## TlIF6 [R-3, #148], start: r²SCAN
G₀W₀@r2SCAN results
min. E_g^dir (G0W0, r2SCAN start): 6.79 eV
difference between the direct and fundamental band gaps (G0W0 from r2SCAN): 0.30 eV

## rhombohedral perovskite LaAlO3
G₀W₀@r2SCAN results
min. E_g^dir (G0W0, r2SCAN start): 6.05 eV
difference between the direct and fundamental band gaps (G0W0 from r2SCAN): 0.09 eV
experimental value: band gap = 5.6 eV (single crystal, optical measurement)

## Ba2Be3B2O8 [R32, #155]
G₀W₀@r2SCAN results
min. E_g^dir (G0W0, r2SCAN start): 7.35 eV
difference between the direct and fundamental band gaps (G0W0 from r2SCAN): 0.04 eV

## Na3NO4 [R3c, #161], start: r²SCAN
G₀W₀@r2SCAN results
min. E_g^dir (G0W0, r2SCAN start): 7.61 eV
difference between the direct and fundamental band gaps (G0W0 from r2SCAN): 0.00 eV

## CsPO3 [Pnma, #62]
G₀W₀@r2SCAN results
min. E_g^dir (G0W0, r2SCAN start): 8.43 eV
difference between the direct and fundamental band gaps (G0W0 from r2SCAN): 0.06 eV

## rhombohedral CsGeCl3 [R3m, #160], start: r²SCAN
G₀W₀@r2SCAN results
min. E_g^dir (G0W0, r2SCAN start): 3.38 eV
difference between the direct and fundamental band gaps (G0W0 from r2SCAN): 0.00 eV

## Na3YSc2O6 [C2/m, #12]
G₀W₀@r2SCAN results
min. E_g^dir (G0W0, r2SCAN start): 7.12 eV
difference between the direct and fundamental band gaps (G0W0 from r2SCAN): 0.13 eV

## Ac2IF5 [P-3m1, #164]
G₀W₀@r2SCAN results
min. E_g^dir (G0W0, r2SCAN start): 6.78 eV
difference between the direct and fundamental band gaps (G0W0 from r2SCAN): 0.00 eV

## KSc2F7 [Cmmm, #65]
G₀W₀@r2SCAN results
min. E_g^dir (G0W0, r2SCAN start): 10.99 eV
difference between the direct and fundamental band gaps (G0W0 from r2SCAN): 0.05 eV

## KScTe2 [R-3m], start: r²SCAN
G₀W₀@r2SCAN results
min. E_g^dir (G0W0, r2SCAN start): 2.74 eV
difference between the direct and fundamental band gaps (G0W0 from r2SCAN): 0.62 eV

## rhombohedral BiAlO3 [R3c, #161], start: r²SCAN
G₀W₀@r2SCAN results
min. E_g^dir (G0W0, r2SCAN start): 4.41 eV
difference between the direct and fundamental band gaps (G0W0 from r2SCAN): 0.07 eV

## BaLu2Te4 [Pnma], start: r²SCAN
G₀W₀@r2SCAN results
min. E_g^dir (G0W0, r2SCAN start): 1.81 eV
difference between the direct and fundamental band gaps (G0W0 from r2SCAN): 0.00 eV